DFT results

Zn2SnSiO6 (R3, No. 146), +2.4% (11-20) biaxial strain by DFT-r2SCAN → static dielectric constant ε_0 19.3
BaLaI5 (C2/c, No. 15) by DFT-PBEsol → volume 38.4 Å^3/atom
PtBr3I (C2/m, No. 12) by r²SCAN+D3(BJ) → m_h* (harmonic average over directions) 1.571 m_e, Hill-averaged shear modulus G_H 12.50 GPa, VRH Young's modulus 32.35 GPa, maximum phonon frequency at Γ (simulation cell) 221.2 cm^-1, Poisson's ratio ν_H in the Hill approximation 0.294
Sc5Co4Ni (P4/mmm, No. 123), under uniaxial strain of +2.4% in the [100] direction by rMS-RPBEl → magnetic moment 0.14 μ_B/atom
NaLi2AgI4 (I-42m), -4.5% uniaxial strain along [110] by DFT-PBEsol (remark: without LO-TO splitting) → highest phonon wavenumber at q = 0 (without LO–TO splitting) 291 cm^-1
LaCu2Sn3 (P6/mmm, No. 191) by DFT-PBEsol → bulk modulus K 74 GPa
CsRbAu2Se2 (Amm2) by DFT-r2SCAN → volume 35.1 Å^3/atom
HfZrVN2 (R3m, No. 160), with the lattice vectors of HfZrNbN2 by DFT-PBEsol → calculated band-gap energy 0.00 eV
Pd5Sn (R32, No. 155) by rSCAN → formation energy from the elements -0.34 eV per atom
Cd4SSe3 (P-43m) by DFT-PBEsol (remark: without LO-TO splitting) → highest phonon wavenumber at q = 0 (without LO–TO splitting) 256 cm^-1
MgLaAg2Zn2 (P-3m1, No. 164) by DFT-PBEsol → DOS within ~0.2 eV of E_F 0.670 states/eV per atom, Hill-averaged shear modulus G_H 11.15 GPa, VRH Young's modulus 31.78 GPa, C11 127.8 GPa, C12 63.23 GPa, C13 47.03 GPa
KZnP (P-6m2, No. 187) by DFT-r2SCAN → calculated minimum direct energy gap 1.334 eV
TiGeAs (I4mm, No. 107) by TM → formation energy from the elements -0.63 eV per atom
MnAg2SnTe4 (I-42m, No. 121) by DFT-HSE06 → volume 33.4 Å^3/atom
NiCu2In4 (R-3m, No. 166) by DFT-r2SCAN → formation energy from the elements -0.02 eV per atom
Ti2Nb2C3 (I4/mmm, No. 139) by DFT-PBEsol → C33 413.2 GPa, C44 118.2 GPa, Poisson's ratio ν_H in the Hill approximation 0.261, longitudinal wave velocity of the polycrystalline aggregate 8.223 km s⁻¹, aggregate shear-wave velocity V_S 4.674 km s⁻¹, Debye temperature from elastic wave velocities 676.7 K
Sc2Cu2S2TeSe (Cm, No. 8) by HISS → volume 21.2 Å^3/atom
rock-salt ZnO, under uniaxial strain of +1.5% in the [001] direction by SCAN+rVV10 → volume 9.7 Å^3/atom [expt.: unstrained ZnO (P63mc): volume = 11.90 Å³/atom (293 K, diffraction)]
In2O3 (Pbcn, No. 60) by PET-OMat-S (machine-learned potential) → volume 12.9 Å^3/atom [expt.: In2O3 (R-3c): volume = 12.61 Å³/atom (diffraction)]
antiperovskite Cr3PtN by LDA (VWN) (remark: not the ground state; doubtful) → DOS within ~0.2 eV of E_F 1.479 states/eV per atom
cubic KZnF3 by evGW0@PBEsol → calculated minimum direct energy gap 9.890 eV
AgZr3 (I4/mmm, No. 139) by DFT-r2SCAN (remark: doubtful) → direction-averaged Drude plasma frequency 3.766 eV, intraband plasma frequency ω_p (E ∥ ab) 3.892 eV, free-carrier plasma energy in the c direction 3.502 eV
K2WO4 (Fd-3m, No. 227) by LMBJ → calculated band-gap energy 6.42 eV
CaCu4In (F-43m, No. 216), under uniaxial strain of +0.75% in the [001] direction by PET-OMat-S (machine-learned potential) → volume 15.9 Å^3/atom